alpha-CsPbBr3
functional: DFT-PBEsol
electron effective mass: 0.19 m_e

2H-YCuO2 (space group P63/mmc), at 9 GPa
functional: GW (G0W0@PBE)
theoretical band gap: 3.73 eV
experiment: YCuO2 (phase not stated) at ambient pressure: optical gap 3.5 eV

ScTiO3 (space group Pm-3m), at 4 GPa
functional: DFT-PBEsol
remark: without LO-TO splitting
highest zone-center phonon: 742 cm-1

InGa3As3Sb (space group Cm), +3% strain applied along the [001] axis
functional: DFT (LDA)
energy relative to the unstrained cell: 6.458 meV/atom
uniaxial stress, positive in tension: 2.719 GPa

BiAlO3 (space group R3m), +0.5% equibiaxial strain in (0001)
functional: GLLB-SC
remark: doubtful
hole mass (harmonic mean over directions): 1.485 m_e

Nb3ZrC2 (space group Cm)
functional: PET-OMat-S (machine-learned potential)
volume: 14.9 Å³/atom

CsCu3S2 (space group P-3m1), -4.5% strain applied along the [1-100] axis
functional: PET-MAD-S 1.6 (machine-learned potential)
energy relative to the unstrained cell: 1.771 meV/atom
uniaxial stress, positive in tension: -0.319 GPa

cubic Sb2O3
functional: GLLB-SC
electron effective mass: 0.60 m_e

SnGe5 (space group Imm2)
functional: DFT-PBEsol
density of states within about 0.2 eV of the Fermi level: 0.034 states/eV per atom

Zn2InAl3O8 (space group Cm), -4.5% biaxial strain parallel to (100), zero out-of-plane strain
functional: MACE-MPA-0 (machine-learned potential)
energy relative to the unstrained cell: 64.58 meV/atom
mean in-plane stress, positive in tension: -23.89 GPa

Si6Ge3CSn2 (space group Cm), -2.25% biaxial strain in the (001) plane, other dimensions held
functional: DFT-PBE
theoretical band gap: 0.00 eV

Ti4ZnGeC2 (space group P-6m2)
functional: DFT-PBE
formation energy: -0.72 eV/atom

TiWS3Se (space group P3m1), +1.5% biaxial strain in the (0001) plane
functional: DFT (r2SCAN)
remark: doubtful
density of states within about 0.2 eV of the Fermi level: 0.248 states/eV per atom

Mo2S3Se (space group C2/m), +0.8% biaxial strain in the (100) plane
functional: GFN1-xTB (tight binding)
electron effective mass: 0.90 m_e

Co2Ni2SiGe3 (space group Pm)
functional: PET-OMat-S (machine-learned potential)
volume: 13.1 Å³/atom

Au (space group Fm-3m), +0.8% uniaxial strain along [001]
functional: DFT-PBE
volume: 18.2 Å³/atom
experiment: unstrained Au (Fm-3m): volume 16.96 Å³/atom (diffraction)

GeBi2Sb2Te7 (space group P-3m1), +3% strain applied along the [11-20] axis
functional: rev-vdW-DF2
mean transverse strain: -0.965 %

Nb
functional: DFT (r2SCAN)
density of states within about 0.2 eV of the Fermi level: 1.446 states/eV per atom
mean Fermi velocity: 5.843 10⁵ m/s

Cu (space group Cmcm)
functional: MACE-MPA-0 (machine-learned potential)
volume: 12.6 Å³/atom
experiment: Cu (Fm-3m): volume 11.81 Å³/atom (diffraction)

Ca2Cr2BO7 (space group P-421m)
functional: PBE+U
magnetic moment: 0.42 μB/atom

SrInBi (space group P63/mmc)
functional: DFT-PBEsol
remark: without LO-TO splitting
highest zone-center phonon: 139 cm-1

ErMg2 (space group P63/mmc)
functional: WC
density of states within about 0.4 eV of the Fermi level: 3.831 states/eV per atom
spin polarisation near the Fermi level: -79.86 %
largest spin moment on one atom: 2.356 μB
experiment: ordered moment 7.6 μB (for Er, 3.7 K, neutron powder diffraction)

InGa2AlSb4 (space group Cm)
functional: DFT (r2SCAN)
formation energy: -0.21 eV/atom

YScIn2N4 (space group Pmmm), +3% uniaxial strain along [001], other dimensions held
functional: DFT-PBEsol
theoretical band gap: 0.00 eV

CaMnOS (space group Pmmm)
functional: DFT-PBE
density of states within about 0.2 eV of the Fermi level: 0.353 states/eV per atom
mean Fermi velocity: 3.610 10⁵ m/s
spin polarisation near the Fermi level: -39.51 %
largest spin moment on one atom: 3.576 μB

TaRhIr2 (space group P4/mmm)
functional: DFT-PBEsol
resistivity times mean free path, ρλ (in the basal plane): 11.16 10⁻¹⁶ Ω m²
resistivity times mean free path, ρλ (along c): 12.97 10⁻¹⁶ Ω m²

GeSi2 (space group P-3m1), +1.2% equibiaxial strain in (0001)
functional: GFN1-xTB (tight binding)
remark: without LO-TO splitting
highest zone-center phonon: 417 cm-1

Sc3Si2N3O4 (space group I-4m2), at 2.5 GPa
functional: DFT (r2SCAN)
change in volume: -0.965 %

vacancy-ordered double perovskite K2PtBr6, +3% equibiaxial strain in (001)
functional: DFT-PBEsol
volume: 29.2 Å³/atom
experiment: unstrained K2PtBr6 (Fm-3m): volume 30.80 Å³/atom (diffraction)

Zn2ScAl3O8 (space group R-3m)
functional: hybrid DFT (HSE06)
theoretical smallest direct gap: 5.454 eV

MgGeN2 (space group P3m1), +1.6% equibiaxial strain in (0001)
functional: GW (G0W0@PBE)
theoretical smallest direct gap: 0.755 eV
experiment: MgGeN2 (Pna21): band gap 4.28 eV (film, optical transmittance)

KLaCrO3 (space group Imm2)
functional: MACE-MPA-0 (machine-learned potential)
remark: not the ground state; without LO-TO splitting
highest zone-center phonon: 505 cm-1